Calculated properties

Q: What does LDA give for a neutral Zr vacancy in HfZrSe4 (P-3m1) (24-atom cell) (remark: doubtful)?
A: The net μ_spin per cell is 0.002 μB and the maximum site-projected spin moment is 0.000 μB.

Task: estimate the r²SCAN result for Al5InN6 (C2/m, monoclinic).
Answer: volume per atom 9.1 Å3/atom

Q: What does HSE06@PBE give for a (110) film of MgO (about 12 Å thick, with Zn for the outermost Mg)?
A: The E_vac − E_CBM is 4.20 eV.

Q: What does PET-OMat-S (machine-learned potential) give for Zn5S3SeTe (Imm2, orthorhombic)?
A: The E_f is -0.70 eV per atom.

Q: What does BLYP+D3 give for the (11-20) facet of 2H-carborundum (9.2 Å film, hydrogen-capped)?
A: The E_vac − E_CBM is 1.79 eV.

Q: What does PBE+D3(BJ) give for I substituting for Se in Ga4SeS3 (P3m1) (under -2.4% of biaxial strain in the (0001) plane, 1 in 4) (remark: doubtful)?
A: The substitution energy E_sub is 1.43 eV.

Task: estimate the GGA-PBEsol result for GeSi3O8 (P-4, tetragonal).
Answer: lattice constant a 4.955 Å and c lattice constant 7.425 Å

Q: What does GGA-PBE give for palladium (Fm-3m, cubic)?
A: The volume per atom is 15.3 Å3/atom.
Experimentally, Pd (Fm-3m) has a volume of 14.75 Å³/atom (diffraction).